Simulation summary

## Ca2FeMoO6 (P21/c)
PET-MAD-S 1.6 (machine-learned potential) results
average volume per atom: 10.8 Å^3/atom
lab value: volume = 11.52 Å³/atom (diffraction)

## Mg4S2SeTe (P3m1), -4.5% biaxial strain in the (0001) plane
HSE06@PBE results
calculated minimum direct band gap: 1.649 eV